| Compound | Space group | Case | Method | Remark | Calculated smallest valence-to-conduction band gap at the same k-point [eV] | experiment |
|---|---|---|---|---|---|---|
| (110)-oriented chalcopyrite SnCdAs₂ surface | No. 122 | 6.5 Å thick film | DFT-PBEsol | - | 0.562 | bulk SnCdAs2 (I-42d): band gap = 0.22 eV (polycrystal, 98% dense, thermal activation of high-temperature resistivity) |
| (11-20)-oriented ordered MgS₀.₅Te₀.₅ surface | No. 156 | 10.7 Å thick film | DFT-PBEsol | - | 2.365 | - |
| (100)-oriented LaSiGeTaO₈ surface | No. 119 | 3.5 Å thick film | HSE06@PBE | - | 3.957 | - |
| zinc-blende SiGe | F-43m | (110) surface, 15.9 Å film, hydrogen-capped | DFT-PBE | - | 0.918 | - |
| TiO₂ | - | film, in (100) orientation,, thickness ~12 Å, S replacing the outermost O atoms | PW91 | - | 1.656 | - |
| clausthalite (PbSe) | - | - | DFT-PBE | - | 0.438 | smallest direct gap = 0.29 eV (rocksalt, 300 K, direct) |
| (11-20)-oriented ordered Al₀.₅Ga₀.₅As surface | No. 156 | 12.0 Å thick film | PBE+D3(BJ) | - | 1.500 | - |
| r-BN | R3m | sheet, 1 layer | DFT (LDA) | - | 4.606 | BN (hexagonal (h-BN), P63/mmc): smallest direct gap = 6.4 eV (film, 300 K, photocurrent spectroscopy) |
| (11-20)-oriented ordered Ga₀.₂Al₀.₈Sb surface | No. 160 | 6.5 Å thick film | DFT-r2SCAN | - | 0.476 | Ga0.2Al0.8Sb (alloy, F-43m): band gap = 1.49 eV (300 K, cast ingot, p-type 8.6e17 to 2.8e18 cm-3, optical) |
| (11-20)-oriented Sn₂KAsBr₂ surface | No. 187 | 6.3 Å thick film | DFT-HSE06 | - | 0.695 | - |
| ordered SnS₁.₅Se₀.₅ | No. 6 | atomically thin sheet, 3 layers thick | DFT (LDA) | - | 0.863 | - |
| (100)-oriented Al₂InPAs₂ surface | No. 119 | 6.1 Å thick film | HSE06@PBE | - | 1.260 | - |
| (100)-oriented TlSe-type InTlS₂ surface | - | 7.7 Å thick film | r²SCAN+rVV10 | - | 1.695 | bulk InTlS2 (monoclinic layered, C2/c): smallest direct gap = 2.28 eV (300 K, optical measurements) |
| SrSbSe2F | P4/nmm | sheet, 1 layer | r²SCAN+D3(BJ) | doubtful: the gap is so narrow that the bands may be crossed or inverted | 0.117 | - |
| SnO₂ | No. 154 | - | DFT-HSE06 | - | 3.424 | SnO2 (rutile, P42/mnm): band gap = 3.8 eV (powder, UV-vis-NIR diffuse reflectance) |
| WSeTe | No. 58 | atomically thin sheet, 2 layers thick | GLLB-SC | - | 1.664 | - |